Calculated properties

compound & space group & system & functional & result & lab value \\
\hline
Ga2SeS & P63mc & +0.75% biaxial strain in the (0001) plane & revPBE+D3 & calculated smallest direct gap 0.862 eV & - \\
TaNbSb$_2$ & Imm2 & - & PBEsol & volume 21 Å³ per atom & - \\
ScGaO$_3$ & C2/c & - & PBEsol & formation energy -2.6 eV per atom & - \\
delta′-niobium nitride & - & - & PBEsol & elastic constant C13 182.0 GPa; elastic constant C33 660.2 GPa; elastic constant C44 212.3 GPa; Poisson's ratio (Hill average) 0.246; longitudinal speed of sound in a polycrystal 8.545 km/s; transverse speed of sound in a polycrystal 4.960 km/s & NbN (hexagonal epsilon-NbN, P63/mmc): Poisson's ratio = 0.272 (ceramic, 300 K, ultrasonic interferometry), longitudinal speed of sound = 8.77 km/s (ceramic, 300 K, ultrasonic interferometry), transverse speed of sound = 4.91 km/s (ceramic, 300 K, ultrasonic interferometry) \\
Mg4SiGe & R-3m & -0.8% biaxial strain in the (0001) plane & PBE & volume 21 Å³ per atom & - \\
Cu$_4$Cl$_3$Br & P3m1 & uniaxially strained by -1.2% along [1$\bar{1}$00] & GFN1-xTB (tight binding) & calculated band gap 1.8 eV & - \\
Ca$_2$NiVO$_6$ & P4/mmm & - & SevenNet-0 (machine-learned potential) & bulk modulus 128 GPa & - \\
CsAgFCl & P4/mmm & - & PET-MAD-S 1.6 (machine-learned potential) & formation energy -1.5 eV per atom & - \\